[DFT-r2SCAN] Mn2Fe5GaN8 (Cmm2): ΔE_f = -0.3 eV per atom
[r2SCANh] perovskite cerium tantalum nitride (Pnma): ΔE_f = -1.5 eV per atom
[r2SCAN+rVV10] Ta3Te5 (P2_1/m): ΔE_f = -0.4 eV per atom
[DFT-r2SCAN] Mg3InN3 (P63/mmc): ΔE_f = -0.6 eV per atom
[DFT-r2SCAN] Ba2AgC (R-3m): ΔE_f = -0.1 eV per atom
[DFT-r2SCAN] Sc3AlCrN5 (Cm): ΔE_f = -1.8 eV per atom
[DFT-r2SCAN] Pt4Si (Ccce): ΔE_f = -0.3 eV per atom
[r2SCAN+rVV10] Cs10Rb2TiPb5Sn3S4 (P-1): ΔE_f = -0.8 eV per atom
[r2SCAN+U] CaAg2VO4 (P-1): ΔE_f = -2.0 eV per atom
[DFT-r2SCAN] SrGaS3 (P21/c): ΔE_f = -1.4 eV per atom
[DFT-PBEsol] rutile ruthenium dioxide: ΔE_f = -1.1 eV per atom [expt.: formation enthalpy = -72 kcal/mol (298 K)]
[DFT-HSE06] Li2FeP4O12 (Pmna): ΔE_f = -2.3 eV per atom
[DFT-r2SCAN] double perovskite Sr2CrRuO6 (Fm-3m): ΔE_f = -2.4 eV per atom
[DFT-r2SCAN] TaReOsAl (F-43m): ΔE_f = -0.4 eV per atom
[DFT-r2SCAN] BaLa2O4 (Fd-3m): ΔE_f = -3.4 eV per atom
[r2SCAN+rVV10] Li2HgTe2 (I-42d): ΔE_f = -0.7 eV per atom
[r2SCAN+rVV10] α-tellurium dioxide: ΔE_f = -1.1 eV per atom [expt.: formation enthalpy = -322.7 kJ/mol]
[r2SCAN+rVV10] BiRuF7 (P21/c): ΔE_f = -2.3 eV per atom
[r2SCAN+rVV10] VPdCuP2 (P-4m2): ΔE_f = -0.4 eV per atom
[DFT-r2SCAN] Ti2NbAl2 (P2_1/m): ΔE_f = -0.4 eV per atom
[DFT-HSE06] NiAl2SiO6 (R3): ΔE_f = -2.7 eV per atom
[DFT-r2SCAN] ScPd3Ge (P21/m): ΔE_f = -0.7 eV per atom
[DFT-r2SCAN] BaSn2 (P-3m1): ΔE_f = -0.7 eV per atom
[r2SCAN+U] V4O5 (P4_1): ΔE_f = -2.3 eV per atom
[r2SCAN+rVV10] Ru2P2Se (P2_1): ΔE_f = -0.6 eV per atom
[DFT-PBEsol] Ti2Mn3Al (P63/mmc): ΔE_f = -0.3 eV per atom
[r2SCAN+rVV10] CuAuSeO4 (P1): ΔE_f = -0.6 eV per atom
[r2SCAN+rVV10] Nb2S5 (P2_1/m): ΔE_f = -1.1 eV per atom
[DFT-r2SCAN] KClO3 (potassium chlorate) (P-4m2): ΔE_f = -0.8 eV per atom [expt.: KClO3 (P21/m): formation enthalpy = -397.73 kJ/mol (298.15 K)]
[r2SCAN+U] FeF3 (iron(III) fluoride) (Pmma): ΔE_f = -2.5 eV per atom [expt.: FeF3 (D0_12, R-3c): formation enthalpy = -1041.8 kJ/mol, or -2.6994 eV/atom (298 K)]
[r2SCAN+U+rVV10] CuZn9O10 (P1): ΔE_f = -1.6 eV per atom
[r2SCAN+U] NiTeO4 (P-42_1m): ΔE_f = -1.2 eV per atom